First-principles data

LDA predicts that half-Heusler MgNiSb (remark: without LO-TO splitting) has a highest zone-center phonon of 263 cm-1.
PBEsol predicts that ScPt2Ga intermetallic (Fm-3m, cubic) has a density of states within about 0.2 eV of the Fermi level of 0.443 states/eV per atom and a mean Fermi velocity of 7.047 10⁵ m/s.
PBEsol predicts that HfZrBSi (P4/mmm, tetragonal) has an elastic constant C13 of 39.57 GPa, an elastic constant C33 of 350.3 GPa, an elastic constant C44 of 41.27 GPa, a Drude plasma energy (mean over directions) of 5.446 eV, a Drude plasma energy (in the basal plane) of 5.441 eV and a resistivity times mean free path, ρλ (mean over directions) of 11.62 10⁻¹⁶ Ω m².
LDA gives YInN2 (P3m1) an electron effective mass of 0.12 m_e.
rSCAN gives ZnGeN2 (zinc germanium dinitride) (R-3m, rhombohedral) (+1% biaxial strain in the (0001) plane) a calculated smallest direct gap of 1.432 eV. Experiment gives unstrained ZnGeN2 (orthorhombic, Pna21) a band gap of 3.3 eV (direct).
r2SCAN predicts that CsCl-type YAu has a density of states within about 0.2 eV of the Fermi level of 0.531 states/eV per atom, a mean Fermi velocity of 6.763 10⁵ m/s, a Drude plasma energy (mean over directions) of 5.517 eV and a resistivity times mean free path, ρλ (mean over directions) of 12.26 10⁻¹⁶ Ω m².
PBEsol predicts that hcp Y (P63/mmc) has a density of states within about 0.2 eV of the Fermi level of 1.963 states/eV per atom, a mean Fermi velocity of 2.752 10⁵ m/s, a shear modulus (Hill average) of 27.15 GPa, a Young's modulus (Hill average) of 67.14 GPa, an elastic constant C11 of 76.98 GPa and an elastic constant C12 of 24.39 GPa. Experiment gives it a shear modulus of 25.8 GPa (hcp), a Young's modulus of 63.5 GPa (CRC handbook value), a C11 of 77.9 GPa and a C12 of 29.2 GPa (α, single crystal).
r2SCAN gives SnPbTe2 (P4/mmm) an energy of mixing from PbTe and SnTe in the Fm-3m structure of 7.185 meV/atom.